DFT results

According to PBEsol, MgZnBi₄O₁₂ in Pm (-1.6% biaxial strain in the (001) plane) has a volume of 13.1 Å³/atom.
At the PET-OMAD-S (machine-learned potential) level, TiPdSi₂ in P2₁/m (-1.2% biaxial strain in the (100) plane) shows a volume of 14.5 Å³/atom.
At the PET-OMat-S (machine-learned potential) level, RbMnTe₂ in I-4m2 shows a volume of 35.3 Å³/atom.
In experiments on SnS (Fm-3m), the volume is 24.39 Å³/atom (diffraction). According to CHGNet 0.3.0 (machine-learned potential), rock-salt stannous sulfide in Fm-3m has a volume of 25.1 Å³/atom.
At the PBEsol level, Y2ZrO5 in Pnma (+2% uniaxial strain along [001]) shows a volume of 14.1 Å³/atom.
Experimentally, CrN (Fm-3m) has a volume of 8.92 Å³/atom (diffraction). At the MACE-MPA-0 (machine-learned potential) level, chromium(III) nitride in P-6m2 shows a volume of 8.0 Å³/atom.
According to PBEsol, cobalt monoaluminide in P2₁3 has a volume of 11.7 Å³/atom.
According to PET-MAD-S 1.6 (machine-learned potential), V2CoNiSi8 in R3m (-1% biaxial strain in the (0001) plane) has a volume of 13.6 Å³/atom.
According to r²SCAN, MoRu9 in P-6m2 (-0.5% biaxial strain in the (0001) plane) has a volume of 13.6 Å³/atom.
According to PBE+D3(BJ), NaGaOSe in Pmm2 (at 2 GPa) has a volume of 19.1 Å³/atom.
At the PET-OMat-S (machine-learned potential) level, Li₃SrAlTe₄ in P-43m (-1% biaxial strain in the (001) plane) shows a volume of 31.5 Å³/atom.
As measured, unstrained LaAlO3 (Pm-3m) has a volume of 11.08 Å³/atom (diffraction). According to PET-OMat-S (machine-learned potential), cubic lanthanum aluminium oxide (-1% biaxial strain in the (001) plane) has a volume of 10.9 Å³/atom.
In the lab, Ti3C2Si (P63/mmc) shows a volume of 11.89 Å³/atom (diffraction). At the PBEsol level, Ti₃C₂Si in P6₃/mmc shows a volume of 11.8 Å³/atom.
At the PW91 level, BaPI in Cc (+1.6% biaxial strain in the (010) plane) shows a volume of 37.4 Å³/atom.
At the GFN1-xTB (tight binding) level, GaAlP2 in P3m1 (+1% uniaxial strain along [0001]) shows a volume of 22.1 Å³/atom.
According to PBE+D3(BJ), Sn4C3Ge in P-43m has a volume of 19.3 Å³/atom.
According to SevenNet-0 (machine-learned potential), Mg₆LaPd in Amm2 (at 1.5 GPa) has a volume of 22.7 Å³/atom.
When BaTiS3 (P63/mmc) is measured, the volume is 22.92 Å³/atom (diffraction). According to PBEsol, barium titanium trisulfide in Amm2 has a volume of 21.8 Å³/atom.
According to LDA, CoNiAl₂ in P4/mmm (at 4 GPa) has a volume of 10.9 Å³/atom.
Experiment gives Li (R-3m) a volume of 21.06 Å³/atom (20 K, diffraction). According to LDA, 9R Li in R-3m has a volume of 18.9 Å³/atom.
At the PBEsol level, Nb3Zn in Pmm2 shows a volume of 16.8 Å³/atom.
At the PBEsol level, Pb2ZrTiO6 in Pmm2 (+0.5% biaxial strain in the (010) plane) shows a volume of 13.7 Å³/atom.
According to PET-MAD-S 1.6 (machine-learned potential), CoBiTe in P2/m (+1.2% uniaxial strain along [100]) has a volume of 22.4 Å³/atom.
At the PET-OMat-S+D3(BJ) (machine-learned potential) level, Na2HCl in R-3m (-0.5% biaxial strain in the (10-10) plane) shows a volume of 17.7 Å³/atom.